Compound  Space group  System  measured  Theory  Remark  Result
MgBeGe2P4  I-4  on the lattice of MgBeSi2P4  -  GGA-PBEsol  -  bulk modulus B0 96 GPa
barium aluminum niobate (Ba₂AlNbO₆)  No. 225  biaxial ε∥ = -1%, (111) plane  -  HSE  doubtful: the result may have an error that comes from the set-up or the analysis  mh* (harmonic average over directions) 1.211 m₀
Sc2SnGeSb2Te8  Pm  -  -  rev-vdW-DF2  -  heat of formation -0.5 eV/atom
A15 IrNb₃  -  biaxial ε∥ = -1.2%, (111) plane  unstrained IrNb3 (Pm-3n): band gap = 0 eV (a metal, no gap)  HSE  -  computed band gap 0.0 eV